Calculated properties

rutile GeO2 (P42/mnm)
functional: DFT-r2SCAN
heat of formation: -1.86 eV atom⁻¹
expt.: formation enthalpy = -580 kJ/mol (tetragonal, 298 K)

Cs2AuCuTeSe (C2/m), 2 + 2 superlattice
functional: DFT-r2SCAN
heat of formation: -0.83 eV atom⁻¹

ordered Ta0.5Nb0.5Co3 (No. 123), (2,2) superlattice
functional: DFT (LDA)
remark: doubtful: it includes the strain energy of another functional's geometry
heat of formation: -0.29 eV atom⁻¹

calcium platinum rhodium silicide Ca2PtRhSi2 (No. 115), (1,1) superlattice
functional: DFT-r2SCAN
heat of formation: -0.87 eV atom⁻¹

strontium copper silicide SrCuSi2 (No. 63)
functional: SCAN+rVV10
remark: doubtful: it includes the strain energy of another functional's geometry
heat of formation: -0.38 eV atom⁻¹

intermetallic MoCo3Ni4 (No. 139)
functional: DFT-r2SCAN
heat of formation: 0.04 eV atom⁻¹

Zr6MnInBi (P-6)
functional: DFT-PBEsol
heat of formation: -0.29 eV atom⁻¹

calcium cadmium phosphide CaCdP (No. 12)
functional: DFT-HSE06
heat of formation: -0.76 eV atom⁻¹

Ge4HfTa4TiZr2 (No. 99), (1,1) superlattice
functional: DFT-PBEsol
heat of formation: -0.63 eV atom⁻¹

CV2 (No. 164)
functional: DFT-r2SCAN
heat of formation: -0.60 eV atom⁻¹
expt.: CV2 (phase not stated): formation enthalpy = -35.4 kcal/mol (298 K)

ordered Si0.5Ge0.5S2 (No. 4)
functional: PET-MAD-S 1.6+D3(BJ) (machine-learned potential)
heat of formation: -0.66 eV atom⁻¹

ytterbium nickel platinum arsenide YbNiPtAs2 (No. 123), (2,2) superlattice
functional: PET-OMat-S (machine-learned potential)
remark: doubtful: it relaxed to a cell whose proportions differ from the given one's by over 8%
heat of formation: -0.62 eV atom⁻¹

Ta3Sb (Pm-3n)
functional: DFT-r2SCAN
heat of formation: -0.16 eV atom⁻¹

intermetallic Pd2AgZn (No. 123)
functional: SCAN
heat of formation: -0.37 eV atom⁻¹

TaAl2 (Pnma)
functional: DFT-PBEsol
heat of formation: -0.26 eV atom⁻¹

LaAg2Al2 (I4/mmm)
functional: PBEsol+D3(BJ)
remark: doubtful: it includes the strain energy of another functional's geometry
heat of formation: -0.31 eV atom⁻¹

intermetallic Hf4ZnSn (No. 129), (2,2) superlattice
functional: vdW-DF3-opt1
heat of formation: -0.21 eV atom⁻¹

In2Ga2PN2Sb (P-4), 2 + 2 superlattice
functional: DFT-PBEsol
heat of formation: -0.05 eV atom⁻¹

hafnium zirconium tungsten silicide HfZrW2Si2 (No. 42)
functional: PET-OMat-S (machine-learned potential)
heat of formation: -0.42 eV atom⁻¹

intermetallic Mo2Cu3Ni3 (No. 187)
functional: MS-B86bl
remark: doubtful: it includes the strain energy of another functional's geometry
heat of formation: 0.21 eV atom⁻¹

intermetallic TaVIr2 (No. 123), (1,1) superlattice
functional: PET-OMat-S (machine-learned potential)
heat of formation: -0.55 eV atom⁻¹

indium gold bismuth antimonide In2Au4BiSb (No. 38), (2,2) superlattice
functional: DFT-PBEsol
heat of formation: -0.13 eV atom⁻¹

scandium aluminum telluride ScAlTe3 (No. 25), (2,2) superlattice
functional: SevenNet-0 (machine-learned potential)
heat of formation: -0.74 eV atom⁻¹

intermetallic Ni2Sn2Al (No. 164)
functional: DFT (LDA)
remark: doubtful: it includes the strain energy of another functional's geometry
heat of formation: -0.27 eV atom⁻¹

CInOY (No. 186)
functional: WC
remark: doubtful: it includes the strain energy of another functional's geometry
heat of formation: -1.24 eV atom⁻¹

francium zinc arsenide FrZnAs (No. 187)
functional: PET-MAD-S 1.6 (machine-learned potential)
heat of formation: -0.52 eV atom⁻¹

S2Se2SnTi (No. 8), (1,1) superlattice
functional: DFT (LDA)
remark: doubtful: it includes the strain energy of another functional's geometry
heat of formation: -0.85 eV atom⁻¹

AgAuBa2F2O4Sr2 (No. 8), (2,2) superlattice
functional: SevenNet-l3i5 (machine-learned potential)
heat of formation: -2.34 eV atom⁻¹

gold indium bismuth antimonide Au4In4BiSb (No. 164), (1,1) superlattice
functional: DFT-r2SCAN
heat of formation: -0.14 eV atom⁻¹

yttrium germanide YGe2 (No. 141)
functional: PET-OMat-S (machine-learned potential)
heat of formation: -0.53 eV atom⁻¹

intermetallic CaAg2 (No. 191)
functional: DFT-PBEsol
heat of formation: -0.24 eV atom⁻¹
expt.: CaAg2 (Imma): formation enthalpy = -72 kJ/mol (by solution calorimetry)

intermetallic NiSnBi2 (No. 156)
functional: DFT-r2SCAN
heat of formation: 0.28 eV atom⁻¹